DFT results

formula	space group	system	method	remark	highest-frequency Γ mode without LO–TO splitting [cm⁻¹]	experiment
trigonal InBN2	#156	in the GaBN2 lattice	GGA-PBEsol	without LO-TO splitting	1395	-
orthorhombic AlGaAsSb	#25	-	SevenNet-0 (machine-learned potential)	without LO-TO splitting	302	-
Na2FeO4	Cmcm	-	GGA-PBE	without LO-TO splitting	874	-
tetragonal MgNaAs	#129	ε_biax = +2.4% in the (001) plane	GGA-PBE	without LO-TO splitting	291	-
WPt	P4/mmm	-4.5% uniaxial strain along [110]	EAM (force field)	without LO-TO splitting	152	-
tetragonal ordered CdSe0.5Te0.5	#115	-	Stillinger-Weber (force field)	without LO-TO splitting	242	-
trigonal Mo4BCP2	#164	-	GGA-PBE	without LO-TO splitting	626	-
hexagonal In2MgSbP	#186	-	MACE-MPA-0 (machine-learned potential)	without LO-TO splitting	206	-
InGaPSb	R3m	-	PET-OMAD-S (machine-learned potential)	without LO-TO splitting	330	-
cubic SnAuLi2	#216	in the Li2AuGe lattice	GGA-PBE	without LO-TO splitting	405	-
tetragonal In3PSb2	#119	ε_biax = +1% in the (001) plane	GGA-PBE	without LO-TO splitting	255	-
hexagonal LiCl	#194	-	GGA-PBE	without LO-TO splitting	435	LiCl (Fm-3m): highest zone-centre phonon 201 cm⁻¹ (film, far-infrared transmission)